Relaxed structures from a DFT study of interstitial H in CdTe (F-43m)

They can include metastable forms and reference structures, such as a clean host or a free molecule. Learned potentials proposed many of the starting structures, and made any amorphous part.

A periodic cell (Cd27HTe27, atomic moments summing to 0.6 μB), relaxed in DD-RSH-CAM:
55
Lattice="9.7754 0 -9.7754 0 9.7754 -9.7754 9.7754 9.7754 0" pbc="T T T"
Te 11.391 11.446 -17.954
Te 14.667 14.692 -17.945
Te 17.926 17.961 -17.945
Cd 16.307 13.096 -16.299
Te 11.79 7.831 -15.058
Te 14.682 11.449 -14.672
Te 8.11 11.476 -14.702
Te 11.41 14.698 -14.69
Te 17.927 14.713 -14.666
Te 14.66 17.952 -14.682
H 10.54 8.747 -13.895
Cd 13.026 13.076 -13.06
Cd 6.503 6.568 -13.041
Cd 9.564 9.952 -12.865
Te 11.388 4.934 -11.423
Te 14.675 8.183 -11.423
Te 4.875 11.441 -11.413
Te 17.934 11.428 -11.437
Te 11.42 11.456 -11.407
Te 8.142 14.698 -11.422
Te 14.669 14.67 -11.434
Te 11.411 17.939 -11.433
Te 8.059 8.158 -11.336
Cd 6.525 3.282 -9.801
Cd 13.022 3.314 -9.801
Cd 9.767 6.569 -9.776
Cd 16.297 6.563 -9.789
Cd 13.024 9.808 -9.795
Cd 9.759 13.057 -9.807
Cd 13.037 16.309 -9.809
Cd 6.472 9.825 -9.75
Te 8.152 4.899 -8.174
Te 4.894 8.138 -8.18
Te 11.405 8.175 -8.158
Te 8.136 11.44 -8.157
Te 14.672 11.413 -8.181
Te 11.419 14.633 -8.217
Cd 3.27 3.281 -6.552
Cd 3.354 9.899 -6.626
Cd 9.742 16.243 -6.633
Cd 6.515 0.036 -6.527
Cd 9.781 3.305 -6.528
Cd 6.525 6.537 -6.543
Cd 13.047 6.556 -6.54
Cd 9.772 9.82 -6.536
Te 4.924 4.868 -4.928
Te 8.149 8.162 -4.92
Te 11.411 11.43 -4.912
Cd 3.262 0.042 -3.272
Cd 0.013 3.295 -3.288
Cd 6.513 3.297 -3.259
Cd 9.775 6.55 -3.28
Cd 6.535 9.804 -3.288
Cd 3.357 6.47 -3.23
Cd 0.013 0.029 -0.035

A periodic cell (Cd27HTe27, atomic moments summing to 0.5 μB), relaxed in r2SCAN+rVV10 with forces of up to 0.10 eV/Å left:
55
Lattice="9.7754 0 -9.7754 0 9.7754 -9.7754 9.7754 9.7754 0" pbc="T T T"
Te 11.36 11.402 -17.946
Te 14.624 14.661 -17.938
Te 17.886 17.933 -17.945
Cd 16.25 13.057 -16.288
Te 11.793 7.751 -15.097
Te 8.091 11.429 -14.693
Te 14.631 11.41 -14.665
Te 11.369 14.662 -14.684
Te 17.892 14.672 -14.669
Te 14.629 17.914 -14.685
H 10.704 8.844 -13.915
Cd 6.504 13.024 -13.018
Cd 12.985 13.051 -13.046
Cd 16.25 16.309 -13.046
Cd 9.629 9.938 -12.898
Te 11.361 4.89 -11.436
Te 8.091 8.133 -11.402
Te 14.621 8.153 -11.425
Te 4.849 11.409 -11.407
Te 17.901 11.389 -11.443
Te 11.386 11.462 -11.363
Te 14.644 14.645 -11.432
Te 8.105 14.677 -11.409
Te 11.388 17.91 -11.433
Cd 12.981 3.276 -9.792
Cd 9.742 6.535 -9.792
Cd 16.242 6.539 -9.785
Cd 6.508 9.798 -9.803
Cd 12.985 9.785 -9.785
Cd 16.267 13.019 -9.806
Cd 9.713 13.056 -9.772
Cd 13.011 16.284 -9.805
Te 8.127 4.865 -8.19
Te 4.924 8.116 -8.228
Te 11.367 8.145 -8.16
Te 14.646 11.383 -8.176
Te 11.394 14.623 -8.201
Te 8.102 11.417 -8.145
Cd 3.355 9.844 -6.661
Cd 13.017 13.031 -6.555
Cd 9.688 16.221 -6.623
Cd 9.739 3.27 -6.528
Cd 6.5 6.499 -6.55
Cd 12.996 6.524 -6.536
Cd 9.737 9.789 -6.533
Cd 16.257 9.782 -6.521
Te 4.926 4.811 -4.928
Te 8.116 8.129 -4.917
Te 11.388 11.399 -4.918
Cd 9.74 6.522 -3.272
Cd 6.492 9.766 -3.288
Cd 13.014 9.791 -3.276
Cd 9.756 13.029 -3.297
Cd 3.339 6.408 -3.239
Cd 9.755 9.769 -0.037

A periodic cell (Cd27HTe27, atomic moments summing to 0.6 μB), relaxed in r2SCAN+rVV10:
55
Lattice="9.7754 0 -9.7754 0 9.7754 -9.7754 9.7754 9.7754 0" pbc="T T T"
Te 15.055 14.246 -18.335
Te 11.371 11.393 -17.903
Te 17.886 17.908 -17.907
H 13.961 15.316 -17.125
Te 11.382 8.109 -14.68
Te 8.129 11.369 -14.67
Te 14.62 11.391 -14.674
Te 17.887 14.651 -14.666
Te 11.335 14.637 -14.634
Te 14.645 17.964 -14.607
Cd 9.754 9.746 -13.047
Cd 16.238 9.775 -13.033
Cd 6.493 13 -13.037
Cd 12.995 13.038 -13.037
Cd 19.501 13.033 -13.025
Cd 16.248 16.286 -13.034
Te 8.177 14.605 -11.458
Te 11.368 4.874 -11.407
Te 8.128 8.108 -11.418
Te 14.617 8.121 -11.413
Te 4.875 11.34 -11.432
Te 11.39 11.364 -11.427
Te 17.881 11.382 -11.403
Te 14.629 14.643 -11.41
Te 11.358 17.913 -11.385
Cd 9.737 6.504 -9.764
Cd 6.502 9.75 -9.785
Cd 13.003 9.77 -9.768
Cd 19.51 9.78 -9.753
Cd 9.762 12.993 -9.784
Cd 16.253 13.025 -9.78
Cd 13.001 16.286 -9.78
Te 8.107 4.863 -8.15
Te 4.867 8.117 -8.155
Te 11.359 8.14 -8.162
Te 8.19 11.302 -8.162
Te 11.379 14.629 -8.16
Te 14.625 11.391 -8.147
Cd 9.729 3.261 -6.51
Cd 6.493 6.51 -6.51
Cd 9.774 9.735 -6.481
Cd 3.239 9.752 -6.53
Cd 16.245 9.781 -6.512
Cd 6.607 12.906 -6.478
Cd 12.999 13.026 -6.509
Cd 9.753 16.266 -6.535
Cd 12.888 6.651 -6.356
Te 4.871 4.854 -4.889
Te 8.105 8.13 -4.87
Te 11.366 11.399 -4.874
Cd 3.234 6.489 -3.275
Cd 9.752 6.519 -3.255
Cd 12.974 9.778 -3.236
Cd 3.17 3.165 -0.082
Cd 6.609 6.565 -0.123
